First-principles data

When Ba2YCu3O8 (P4/mmm, tetragonal) is calculated with r²SCAN, the lattice constant a is 3.885 angstrom, the cell length c is 11.42 angstrom, the crystallographic density Dx is 6.574 g/cc, the mean nearest-neighbour (NN) spacing is 2.105 angstrom, the shortest Y nearest-neighbour distance is 2.392 angstrom and the first-shell Y bond distance (max.) is 2.392 angstrom.
Measurements on Pd (Fm-3m) find a volume of 14.75 Å³/atom (diffraction). When bcc Pd is calculated with r²SCAN, the volume is 15 Å³ per atom.